Calculated properties

[AM05] wurtz-kesterite Ag2FeS4Si, moments aligned ↑↑↓↓: electronic density of states near the Fermi level (within about 0.4 eV) = 0.347 states/eV per atom, largest single-site spin moment (m_max) = 3.227 Bohr magnetons, total energy with respect to the ferromagnetically initialised state = -8.954 meV per Fe atom
[HSE12] C2Mg2NbZr3 (P3m1): electronic density of states near the Fermi level (within about 0.2 eV) = 0.492 states/eV per atom
[MACE-MPA-0 (machine-learned potential)] CuGeNi6 (P-6m2), +3% strain applied along the [1-100] axis: average volume per atom = 11.4 A^3/atom
[r2SCAN+rVV10] C4H3RuO4P (Cc): calculated direct band gap = 3.457 eV
[HSE] As8GeMg4Sn3 (P1), +1% strain applied along the [001] axis: calculated direct band gap = 1.362 eV, strain-induced change in total energy = 0.411 meV atom⁻¹, σ (uniaxial, tension positive) = 0.660 GPa
[r²SCAN] AlIn2N5Sc2 (R3m), R3m-ordered, unlike-pair fraction 12%: me* = 0.66 m0
[GGA-PBEsol] HgS4SnTl2 (C2) (remark: doubtful): me* = 0.36 m0
[r²SCAN] Ag2GaInO4 (P312): average volume per atom = 13.4 A^3/atom
[rSCAN] AuSn (P4/mmm): average volume per atom = 21.7 A^3/atom [experimental value: AuSn (P63/mmc): volume 22.35 Å³/atom (diffraction)]
[r²SCAN] ScRh2Ga4 (R-3m): bulk modulus B = 136 GPa
[GGA-PBEsol] C4Si2TiW (P3m1), P3m1-ordered, unlike-pair fraction 30%: E_rel (reference: P3m1 ordering, 20% unlike pairs) = 32.74 meV atom⁻¹
[HISS] Zr2CoPtCu2In2 (P-4m2): calculated bandgap = 0.00 eV
[r²SCAN] Co2Al5 (P63/mmc), +1.6% biaxial strain in the (11-20) plane: unit cell dimension c = 7.631 Å, crystallographic density Dx = 4.367 g/cc, average distance from each atom to its closest neighbor = 2.372 Å, smallest first-neighbour distance of aluminum = 2.333 Å, longest Al–neighbour distance in the first coordination sphere = 3.106 Å, out-of-plane strain ε⊥ for the (11-20) orientation = -1.016 % [experimental value: unstrained Co2Al5 (P63/mmc): a = 7.656, c = 7.593 Å; unstrained Co2Al5 (P63/mmc): density 4.329 g/cm³ (X-ray)]
[rev-vdW-DF2] Mo4SSe3Te4 (Cm), strained +3.6% in shear between [010] and [100]: me* = 0.59 m0
[r2SCAN+D3(BJ)] anti-CdCl2-type dicesium oxide (R-3m), biaxial ε∥ = +1.5%, (0001) plane (remark: without LO-TO splitting): highest Γ-point phonon frequency = 268 1/cm
[LAK] Ge5Pb3Se2Te6 (Cm), -0.5% strain applied along the [100] axis (remark: doubtful): hole eff. mass (directional harmonic avg.) = 0.286 m0